Benchmark for BaCu2SnS4 (P3121)

Lattice constant a
- calculated, r2SCAN meta-GGA: 6.39 Å
- lab: 6.353 Å (single crystal, 296 K, single-crystal X-ray diffraction)

Debye temperature
- calculated, r2SCAN meta-GGA: 287 K
- lab: 275 K (from the low-temperature heat capacity, on a polycrystal)

Band gap
- calculated, DD-RSH-CAM with spin-orbit coupling: 2.23 eV
- calculated, r2SCAN0: 2.75 eV
- calculated, HSE06 hybrid DFT: 1.63 eV
- calculated, DD-r2SCANH with spin-orbit coupling: 1.60 eV
- calculated, r2SCAN+rVV10: 0.77 eV
- calculated, r2SCAN meta-GGA: 0.76 eV
- calculated, r2SCANh: 1.54 eV
- calculated, an optimally tuned hybrid with spin-orbit coupling: 1.81 eV
- lab: 1.96 eV (powder, 295 K, diffuse reflectance)
- lab: 1.88 eV (UV-vis diffuse reflectance)

Lattice constant c
- calculated, r2SCAN meta-GGA: 15.71 Å
- lab: 15.788 Å (single crystal, 296 K, single-crystal X-ray diffraction)